DFT results

1. CoLi₇ (#225): PBEsol+SOC (remark: not the ground state) net magnetization 0.09 μ_B/atom
2. IrCo₂Cu₂Al (#44), under 3 GPa: v2-sregTM net magnetization 0.54 μ_B/atom
3. NbCo₃NiAg (#160), under 6 GPa: PBEsol net magnetization 0.35 μ_B/atom
4. VFe₅Cu₂ (#139): r2SCAN (remark: doubtful) net magnetization 1.44 μ_B/atom
5. FeWO₄Cl (#59), parallel spin configuration: LDA net magnetization 0.70 μ_B/atom
6. Eu₂Zn₇Al (#115): AM05+U net magnetization 1.43 μ_B/atom
7. Ag2Co2TeO6 (C2/m): PBEsol net magnetization 0.55 μ_B/atom
8. MnNbO₃ (#167): LDA net magnetization 0.85 μ_B/atom
9. MnPd₆In (#63): PBEsol net magnetization 0.58 μ_B/atom
10. Sr₂RuAlO₆ (#225), ε_biax = +2% in the (001) plane: PBEsol+SOC (remark: not the ground state) net magnetization 0.26 μ_B/atom
11. FeCo₉Zn₂ (#123): r2SCAN net magnetization 1.53 μ_B/atom
12. TiCo (#221), uniaxial strain ε = -1.2% along [111]: BEEF-vdW (remark: doubtful) net magnetization 0.44 μ_B/atom
13. NpAsS (#129): OFR2 net magnetization 1.22 μ_B/atom
14. Co₃Ga₂ (#123): PBEsol (remark: doubtful) net magnetization 0.41 μ_B/atom
15. MnNbZn₄ (#216): HSE06 net magnetization 0.10 μ_B/atom
16. ReCo₃ (#194): LDA net magnetization 0.00 μ_B/atom
17. HCoOCl (#186), parallel spin configuration: r2SCAN net magnetization 0.75 μ_B/atom
18. Mn₃CoNi₄ (#123), ε_biax = +3% in the (001) plane: PBEsol net magnetization 1.12 μ_B/atom
19. lithium ruthenate (#71): PBEsol net magnetization 0.10 μ_B/atom
20. Au₂Mn (#139): PBEsol net magnetization 1.32 μ_B/atom [measured: saturation moment per atom 1.16 μB (in a saturating field, field-induced ferromagnetic state, above 20 kOe)]
21. CrWCo₁₀ (#8): PBEsol (remark: doubtful) net magnetization 0.78 μ_B/atom
22. Cd3FeGe2O8 (Pmc21): r2SCAN net magnetization 0.29 μ_B/atom
23. IrCuO4 (Cmmm): LDA net magnetization 0.07 μ_B/atom
24. NiCo₂HfO₆ (#146), ε_biax = +0.8% in the (0001) plane: PBEsol (remark: doubtful) net magnetization 0.20 μ_B/atom
25. Mn₂CoGe (#216), under 4 GPa: r2SCAN (remark: doubtful) net magnetization 0.75 μ_B/atom [measured: Mn2CoGe (F-43m) at ambient pressure: saturation moment per atom 0.7475 μB (polycrystal, 5 K, SQUID)]
26. Co₂Pt₂PdNi (#99), ε_biax = +1.5% in the (001) plane: mBEEF net magnetization 1.02 μ_B/atom
27. FeCoNi₂ (#25), applied [001]–[100] shear of +1.5%: PBEsol net magnetization 1.36 μ_B/atom
28. BaNi₂Ge₂O₈ (#147): r2SCAN net magnetization 0.00 μ_B/atom
29. InTi₄NiSe₈ (#216), cell parameters taken from InCr₄NiSe₈: LDA net magnetization 0.07 μ_B/atom
30. VPd6In (P4/mmm): LDA net magnetization 0.04 μ_B/atom
31. Sr₃Li₂Fe₂O₅Se₂ (#139): TASK net magnetization 0.70 μ_B/atom
32. Fe₃CoMn₂ (#12), +1.6% biaxial strain parallel to (001), zero out-of-plane strain: PBEsol (remark: doubtful) net magnetization 0.19 μ_B/atom